How well do first-principles methods describe K2Hf3OF12 (R-3m)?

Volume
- calculated, r2SCAN meta-GGA: 13.47 Å³/atom
- experiment: 13.51 Å³/atom (293 K, diffraction)